{"compound": "Ca1 F6 Mn1", "space_group": "P312, No. 149", "method": "revPBE0", "cell volume per atom [Å3/atom]": 14.4}
{"compound": "Co1 Fe1 Ni5 Pd4", "space_group": "Cm, No. 8", "system": "under biaxial strain of -1.5% in the (001) plane", "method": "GGA-PBEsol", "lattice constant a [Å]": 12.90, "cell length b [Å]": 3.593, "lattice constant c [Å]": 5.886, "mass per unit volume [g cm⁻³]": 10.52, "mean NN distance [Å]": 2.473, "smallest first-neighbour distance of cobalt [Å]": 2.439}
{"compound": "Mo1 N2 Ta3", "space_group": "P3m1, No. 156", "method": "HSE", "cell volume per atom [Å3/atom]": 13.0}
{"compound": "Ni7 Pt2", "space_group": "P3̄1m, No. 162", "method": "GAM", "magnetization M [μB per atom]": 0.64}
{"compound": "Mn1 Pd1", "space_group": "P4/mmm, No. 123", "method": "GGA-PBEsol", "remark": "not the ground state", "density of states within about 0.2 eV of the Fermi energy [states/eV per atom]": 0.481, "mean carrier speed at the Fermi energy [10⁵ m/s]": 5.572, "degree of spin polarisation around EF [%]": -39.90, "maximum local spin moment [Bohr magnetons]": 3.928, "measured": "Mn1 Pd1 (CuAuI type, P4/mmm): ordered moment = 4.4 μB (for Mn, 298 K, neutron diffraction)"}
{"compound": "C18H10Cl2O2S2", "space_group": "P-1", "system": "-1.2% uniaxial strain along [100]", "method": "rVV10", "remark": "doubtful", "hole effective mass mh* harmonically averaged over directions [m_0]": 7.014}
{"compound": "Al1 Fe4 Si2 V1", "space_group": "R3̄m, No. 166", "system": "ordered R3̄m structure with 50% unlike-atom pairs", "method": "vdW-DF2", "density of states within about 0.4 eV of the Fermi energy [states/eV per atom]": 0.470}
{"compound": "Co1 Mg1 Mn1 Pt1", "space_group": "P4̄2m, No. 111", "system": "under biaxial strain of +2% in the (100) plane", "method": "r²SCAN", "cell volume per atom [Å3/atom]": 14.4}
{"compound": "zinc blende magnesium telluride", "system": "uniaxial [111] strain of -3%", "method": "DFT-LDA", "cell volume per atom [Å3/atom]": 32.1, "measured": "unstrained MgTe (P63mc): volume = 32.42 Å³/atom (diffraction)"}
{"compound": "Cd1 H1 Li1 Se1", "space_group": "R3̄m, No. 166", "method": "HSE", "calculated lowest direct band-gap energy E_dir [eV]": 2.924}
{"compound": "Sr2PdH4", "space_group": "I4/mmm", "method": "PET-MAD-S 1.6 (machine-learned potential)", "remark": "without LO-TO splitting", "highest optical phonon frequency at Γ [1/cm]": 1717}
{"compound": "Ca1 K2 O7 Ta2", "space_group": "I4/mmm, No. 139", "method": "HSE", "conduction-band effective mass [m_0]": 0.45}
{"compound": "Al8 Cu1", "space_group": "I4/mmm, No. 139", "method": "WC", "density of states within about 0.2 eV of the Fermi energy [states/eV per atom]": 0.325}
{"compound": "Ge1 La1 N2 O2 Sc1", "space_group": "P3m1, No. 156", "method": "GGA-PBEsol", "remark": "doubtful", "hole effective mass mh* harmonically averaged over directions [m_0]": 1.525}
{"compound": "Ti4PbC2Se", "space_group": "P-6m2", "method": "PET-OMat-S (machine-learned potential)", "lowest zone-centre optic mode frequency (negative when imaginary) [1/cm]": 60.26}
{"compound": "K2TeAt6", "space_group": "I4/m", "method": "GGA-PBEsol", "remark": "doubtful", "hole effective mass mh* harmonically averaged over directions [m_0]": 0.390}
{"compound": "Bi8 Te3", "space_group": "R3̄m, No. 166", "method": "TPSS", "formation energy [eV per atom]": -0.12}
{"compound": "LaNi4Ga2Al", "space_group": "R-3m", "method": "GGA-PBEsol", "remark": "without LO-TO splitting", "highest optical phonon frequency at Γ [1/cm]": 382}
{"compound": "Br2 Ca3 Fe2 O5", "space_group": "I4/mmm, No. 139", "system": "under biaxial strain of -4.5% in the (001) plane", "method": "r2SCAN+D3(BJ)", "density of states within about 0.4 eV of the Fermi energy [states/eV per atom]": 0.221, "degree of spin polarisation around EF [%]": -53.09, "maximum local spin moment [Bohr magnetons]": 3.612, "E_strain [meV/atom]": 41.21, "mean biaxial stress (tension positive) [GPa]": -11.00}
{"compound": "Pb4N2HCl", "space_group": "R-3m", "method": "DFT-LDA", "density of states within about 0.2 eV of the Fermi energy [states/eV per atom]": 0.182}
{"compound": "Li₂UO₄ (lithium monouranate)", "space_group": "I4/mmm, No. 139", "method": "DD-RSH-CAM", "calculated electronic band gap [eV]": 6.32}
{"compound": "Ca2AgBiTe4", "space_group": "P2/m", "method": "optPBE-vdW", "formation energy [eV per atom]": -0.85}
{"compound": "CdMg5S5Se", "space_group": "P3m1", "method": "GGA-PBEsol", "calculated electronic band gap [eV]": 2.21}
{"compound": "S1 Sb1 Sc1", "space_group": "P4/nmm, No. 129", "system": "uniaxial [001] strain of +4.5%", "method": "PET-OMat-S (machine-learned potential)", "cell volume per atom [Å3/atom]": 22.8}
{"compound": "Cu1 Pt1 Zn4", "space_group": "C2/m, No. 12", "method": "GGA-PBEsol", "lowest zone-centre optic mode frequency (negative when imaginary) [1/cm]": 88.53}
{"compound": "Hg3 Mg1 Se1 Te3", "space_group": "P3m1, No. 156", "method": "r²SCAN", "lowest zone-centre optic mode frequency (negative when imaginary) [1/cm]": 18.78}
{"compound": "Al3 O2 S1 Y9", "space_group": "P3̄m1, No. 164", "method": "TM", "density of states within about 0.4 eV of the Fermi energy [states/eV per atom]": 0.638}
{"compound": "Bi2 Sb1 Sc6 Te3", "space_group": "C2/m, No. 12", "method": "GGA-PBEsol", "formation energy [eV per atom]": -1.01}
{"compound": "2H-tungsten(IV) telluride", "space_group": "P6₃/mmc, No. 194", "system": "2 GPa", "method": "LAK", "conduction-band effective mass [m_0]": 0.41}
{"compound": "Cs3 I2 O1 Rb1", "space_group": "Immm, No. 71", "method": "MACE-MPA-0 (machine-learned potential)", "remark": "without LO-TO splitting", "highest optical phonon frequency at Γ [1/cm]": 211}
{"compound": "Co1 Fe3 Hf4", "space_group": "P4/mmm, No. 123", "method": "GGA-PBEsol", "remark": "without LO-TO splitting", "highest optical phonon frequency at Γ [1/cm]": 233}
{"compound": "Ga1 Ge2 Pt8", "space_group": "Immm, No. 71", "method": "HSE", "density of states within about 0.4 eV of the Fermi energy [states/eV per atom]": 0.310}